Simulation summary

Fe2Ni3Ag3 (P4mm) was studied in EAM (force field) (remark: doubtful: it relaxed to a cell whose proportions differ from the given one's by over 8%), where its bulk modulus B equals 120 GPa. Within DFT-PBE, LaFeO3 (R3m) is found to have an E_form of -2.36 eV per atom. In the lab, LaFeO3 (Pnma) shows a formation enthalpy of -1374 kJ/mol, or -2.848 eV/atom (298 K). Within GFN1-xTB (tight binding), ordered W0.25Mo0.75SSe (Pm) (remark: doubtful: it relaxed to a cell whose proportions differ from the given one's by over 8%) is found to have a harmonic mean of the directional hole effective masses of 0.902 m0. Within DFT-PBE, LaSc2Ga3N6 (P3m1) (remark: doubtful: it includes the strain energy of another functional's geometry) is found to have an E_form of -0.88 eV per atom.